[LDA (VWN)] Na4Br3Cl in Pm-3m, +2% biaxial strain in the (001) plane: hole effective mass (harmonic mean over directions) = 1.008 m_0
[SevenNet-l3i5 (machine-learned potential)] perovskite NaWO3: V/N = 13 Å3/atom [expt.: volume = 11.41 Å³/atom (diffraction)]
[DFT (LDA)] Ni9Pt2Pd in P4/mmm, tetragonal: near-Fermi-level density of states (DOS, window half-width ≈ 0.4 eV) = 1.585 states/eV per atom, spin polarization near the Fermi level = -57.30 %, max. atomic spin moment ms = 0.707 Bohr magnetons
[DFT-r2SCAN] Pt2Pd2GeSi3 in Pm, monoclinic: a-axis length = 5.632 Å, unit cell dimension b = 3.580 Å, c = 6.075 Å, calculated density = 10.30 g cm⁻³, average nearest-neighbor distance = 2.438 Å, conventional unit cell angle β = 90.09 degrees
[PET-OMAD-S (machine-learned potential)] TiSiC2 in P3m1, trigonal: incompressibility = 182 GPa
[DFT (LDA)] Ni2AuSn in P42/mmc, tetragonal (remark: doubtful: it includes the strain energy of another functional's geometry): E_form = 0.0 eV/atom
[PW91] cubic SrTiO3 in Pm-3m, cubic, -1.6% uniaxial deformation along [111]: calculated Eg^dir = 2.123 eV [expt.: unstrained SrTiO3 (Pm-3m): smallest direct gap = 3.85 eV (spectroscopic ellipsometry at room temperature)]
[RPBE] GaAl2Sb3 in P3m1: calculated Eg = 0.4 eV
[HSE06@PBE] MgZnO2 in Pmmn, orthorhombic: calculated Eg = 3.7 eV [expt.: MgZnO2 (alloy, P63mc): band gap = 4.5 eV (film)]
[PBE+D3(BJ)] Mo3ReS8 in Imm2, -1.5% biaxial strain in the (010) plane: V/N = 17 Å3/atom
[MACE-MPA-0 (machine-learned potential)] Li3Ag in Fm-3m, cubic, +0.8% biaxial strain parallel to (001): energy relative to the unstrained structure = 0.038 meV/atom, direction-averaged in-plane stress σip (positive for tension) = 0.050 GPa
[SevenNet-0 (machine-learned potential)] HfTiSe4 in Pc, monoclinic: incompressibility = 64 GPa
[DFT-PBEsol] Si2C3 in I-4m2, tetragonal, +1.2% uniaxial deformation along [001]: electron effective mass m* = 0.36 m_0
[PBE+D3(BJ)] ZrPtS4 in P2/m, monoclinic, -3% uniaxial deformation along [010]: largest Pt–ligand distance in the first coordination shell = 2.446 Å, mean ε_trans = 0.920 %
[DFT-PBE] CaZn3O4 in Pm, monoclinic: hole effective mass (harmonic mean over directions) = 0.764 m_0, polycrystalline shear modulus in the Voigt-Reuss-Hill approximation = 30.50 GPa, Young's modulus (Voigt–Reuss–Hill average) = 83.67 GPa
[optB86b-vdW] RuCoH3 in Cmcm, orthorhombic (remark: doubtful: it includes the strain energy of another functional's geometry): E_form = 0.2 eV/atom
[DFT-PBEsol] ZrTiSe4, two-dimensional crystal, biaxial strain ε∥ = +1%: average nearest-neighbor distance = 2.582 Å, vertical distance between the top and bottom atoms = 3.148 Å, minimum first-shell distance around Ti = 2.565 Å, largest Ti–ligand distance in the first coordination shell = 2.567 Å
[Vashishta (force field)] SiO2 in P212121, orthorhombic, -1.5% biaxial strain parallel to (100): V/N = 13 Å3/atom [expt.: unstrained SiO2 (P212121): volume = 15.57 Å³/atom (diffraction)]
[DFT-PBE] V2TaMoO8 in Cmmm, -0.75% uniaxial strain along [100]: V/N = 11 Å3/atom
[PET-MAD-S 1.6 (machine-learned potential)] Sb in Pm-3m, cubic: polycrystalline shear modulus in the Voigt-Reuss-Hill approximation = 25.93 GPa, Young's modulus (Voigt–Reuss–Hill average) = 66.85 GPa, elastic stiffness c11 = 128.4 GPa, elastic stiffness c12 = 15.02 GPa, elastic stiffness c44 = 14.42 GPa [expt.: Sb (A7, R-3m): shear modulus = 20.7 GPa; Sb (R-3m): Young's modulus = 77.9 GPa (as-cast)]
[DFT-HSE06] V2STe2 in P3m1, trigonal, -3.6% biaxial strain parallel to (0001): magnetic moment per atom = 0.0 μB per atom
[DFT-PBE] Ru8GeSi7 in R3, on the lattice of Co8GeSi7: average nearest-neighbor distance = 2.308 Å, mean distance d_avg of the 13 nearest atoms from the Ru site = 2.550 Å
[HSE06@PBE] MgZn2O3 in Cm: calculated Eg = 3.4 eV [expt.: MgZn2O3 (alloy, P63mc): band gap = 3.99 eV (film, optical transmission)]
[rev-vdW-DF2] chloromagnesite (MgCl2): frequency of the lowest Γ-point optical mode (negative values denote imaginary frequencies) = 156.5 1/cm